{"compound": "Zr3N4", "space_group": "R-3m", "method": "GGA-PBEsol", "energy of formation [eV/atom]": -1.64}
{"compound": "GaAlMgS2Se2", "space_group": "P1", "method": "GGA-PBEsol", "hole mass (harmonic mean over directions) [m_e]": 1.201, "energy of mixing from MgGa2S2Se2 and MgAl2S2Se2 in the P1 structure [meV/atom]": 0.632}
{"compound": "NaAuI4O12", "space_group": "P1", "system": "Zr substituting for I (site 2 of 4), 1 in 8", "method": "HSE", "theoretical widest gap near the Fermi level [eV]": 1.803, "theoretical gap between filled and empty levels [eV]": 1.803, "net spin moment of the cell [μB]": 1, "largest spin moment on one atom [μB]": 0.305, "measured": "undoped NaAuI4O12 (P1): band gap 2.6 eV"}
{"compound": "MnCdBr4", "space_group": "R-3m", "system": "Au atom occupying a Mn lattice site, 1 out of 4", "method": "r2SCAN+rVV10", "net spin moment of the cell [μB]": 16, "largest spin moment on one atom [μB]": 4.524}
{"compound": "chalcopyrite GaCuTe2", "system": "Bi atom occupying a Cu lattice site, 1 out of 8", "method": "HSE", "remark": "doubtful: it includes the strain energy of another functional's geometry", "substitution energy [eV]": 3.62}
{"compound": "ZnRh2Y2", "space_group": "Immm", "method": "HISS", "density of states within about 0.2 eV of the Fermi level [states/eV per atom]": 0.396}
{"compound": "ZnPSeS2", "space_group": "C2/m", "method": "rVV10", "hole mass (harmonic mean over directions) [m_e]": 0.655, "shear modulus (Hill average) [GPa]": 14.33, "Young's modulus (Hill average) [GPa]": 37.44, "Poisson's ratio (Hill average)": 0.306}
{"compound": "Y2Rh3Si", "space_group": "P63/mmc", "method": "SOGGA", "density of states within about 0.4 eV of the Fermi level [states/eV per atom]": 0.518}
{"compound": "Al2GeSiO7", "space_group": "Cc", "system": "neutral Ge-on-Si antisite, calculated in a cell of 44 atoms", "method": "DFT-LDA", "theoretical widest gap near the Fermi level [eV]": 4.142, "theoretical gap between filled and empty levels [eV]": 4.142}
{"compound": "CdZn4Se2Te3", "space_group": "R3m", "system": "(11-20) surface, 6.3 Å film", "method": "GGA-PBEsol", "ionization energy [eV]": 5.41}
{"compound": "Rh11CdTa4", "space_group": "Amm2", "system": "dopants on nearby sites", "method": "r2SCAN+SOC", "remark": "doubtful: it includes the strain energy of another functional's geometry", "interaction energy of the pair (negative for attraction) [eV]": -0.223}
{"compound": "Zn3MgS2Se2", "space_group": "P3m1", "system": "neutral Se-on-S antisite (site 2 of 4), calculated in a cell of 64 atoms", "method": "r2SCAN+D3(BJ)-ATM", "theoretical widest gap near the Fermi level [eV]": 2.018, "theoretical gap between filled and empty levels [eV]": 2.018}